| Compound | Space group | System | Method | Remark | Result | measured |
|---|---|---|---|---|---|---|
| CaBeTiPb2 | No. 129 | (100) face, 9.0 Å slab | r2SCAN | - | near-Fermi-level density of states (DOS, window half-width ≈ 0.2 eV) 0.332 states/eV per atom; highest spin moment of any atom 0.004 Bohr magnetons | - |
| GaAlAsBi | No. 160 | - | r2SCAN | - | ΔHf -0.2 eV per atom | - |
| wurtzite gallium(III) nitride | - | (10-10) face, 5.6 Å slab | HSE06@PBE | - | EA 3.6 eV | electron affinity = 4.06 eV ((10-10) face, scanning tunnelling spectroscopy in vacuum) |
| AlGaN2 | R-3m | neutral N vacancy, 28-atom cell | PBE | - | mean outward displacement of first-shell atoms from the defect site 0.004 Å; largest displacement magnitude among host-lattice atoms 0.125 Å | - |
| In2Si2O7 | C2/m | neutral O vacancy (site 2 of 3), 33-atom cell, from the pure elements | LDA | doubtful: it includes the strain energy of another functional's geometry | E_f 5.9 eV | - |
| NiAs-type ScTe | P63/mmc | - | MACE-MPA-0 (machine-learned potential) | - | mean atomic volume 26 Å³ per atom | - |
| NbWS2Se2 | No. 187 | substitutional vanadium impurity at the Nb site, site fraction 1/4 | PBE+D3(BJ) | - | lattice constant a 3.259 Å; lattice parameter c 12.40 Å; average bond length at the dopant site (6 nearest neighbors) 2.498 Å; relative change in mean atomic volume -1.083 % | - |
| alpha′-Ag3In | - | - | PBE | - | mean atomic volume 19 Å³ per atom | volume = 17.79 Å³/atom (diffraction) |